formula, symmetry, system, theory, remark, result, experiment
chalcopyrite cadmium germanium phosphide, -, -, DFT (LDA), -, theoretical E_gap 0.84 eV, band gap = 1.72 eV (chalcopyrite)
SrGaSiH, P3m1, -, DFT-PBEsol, doubtful, average distance from each atom to its closest neighbor 2.098 angstrom, -
potassium copper phosphide K2CuP, Cmcm, -, DFT-PBEsol, -, bulk elastic modulus 25 GPa, -
AlBNP, P3m1, ε_biax = +2.4% in the (0001) plane, GW (G₀W₀@PBE), -, theoretical E_gap 2.26 eV, -
rock-salt lithium bromide, Fm-3m, -, DFT-PBEsol, -, bulk elastic modulus 29 GPa, "bulk modulus = 23.52 GPa (298 K, isothermal)"
B1 cesium fluoride, -, -, DFT-PBEsol, without LO-TO splitting, highest phonon wavenumber at q = 0 (without LO–TO splitting) 118 cm-1, "CsF (Fm-3m): highest zone-centre phonon = 127 cm⁻¹ (film, far-infrared transmission)"
Ga2AlP2N, Cm, -, PET-OMat-S+D3(BJ) (machine-learned potential), -, volume 16.8 Å3/atom, -
LiBSiO4, I-4, -, DFT-r2SCAN, -, theoretical E_gap 7.30 eV, -